Ge2SnN4 [Pm] by DFT (LDA) → calculated band gap 1.13 eV
HfCl4 [P2/c] by DFT (LDA) → volume 23.3 Å³ per atom [experiment: volume = 27.35 Å³/atom (diffraction)]
LaZn [Pm-3m] by DFT-PBEsol → volume 25.1 Å³ per atom [experiment: volume = 26.37 Å³/atom (diffraction)]
NiAs-type CrSb [P6_3/mmc] by LDA (VWN) → net magnetic moment 1.26 μB per atom
Ta2RuCN2 [Cm] by MACE-MPA-0 (machine-learned potential) (remark: without LO-TO splitting) → highest zone-center phonon frequency 463 cm⁻¹
GaInPAs [P3m1], ε_[0001] = +2.25%, uniaxial by DFT (LDA) → lowest optical phonon at the zone centre (negative if imaginary) 56.29 cm⁻¹
SnGaPbH [P3m1] by PW91 (remark: doubtful) → density of states within about 0.2 eV of the Fermi level 0.174 states/eV per atom
HfNbSiGeO8 [Cm] by vdW-DF → density of states within about 0.4 eV of the Fermi level 0.245 states/eV per atom
InLiO [P4/mmm], +0.5% biaxial strain in the (001) plane by DFT-PBEsol → volume 13.3 Å³ per atom
ordered Cs0.5Rb0.5Cl [P4/mmm], +1% (001) biaxial strain by DFT-PBE → static dielectric constant 10.8
BiSb3Se6, 2D sheet, under an in-plane biaxial strain of +2.25% by DFT-PBEsol → calculated smallest direct gap 0.803 eV
Pb4SSeTe2 [P2/m] by DFT-PBE → shear modulus (Hill average) 25.57 GPa, Young's modulus (Hill average) 64.13 GPa, Poisson's ratio (Hill average) 0.254, longitudinal speed of sound in a polycrystal 3.155 km/s, transverse speed of sound in a polycrystal 1.812 km/s
PbCo4Fe2Si [R-3m] by DFT-PBE → net magnetic moment 1.18 μB per atom
InB2AlN4 [P3m1] by PET-OMAD-S (machine-learned potential) → lowest optical phonon at the zone centre (negative if imaginary) 59.11 cm⁻¹
Pb2ZrHfO6 [P4mm] by vdW-DF-C09 → lowest optical phonon at the zone centre (negative if imaginary) -104.7 cm⁻¹
Si4GeC3 [P-43m], ε_[111] = +2%, uniaxial by DFT-PBE → energy relative to the unstrained cell 4.785 meV/atom, uniaxial stress, positive in tension 6.054 GPa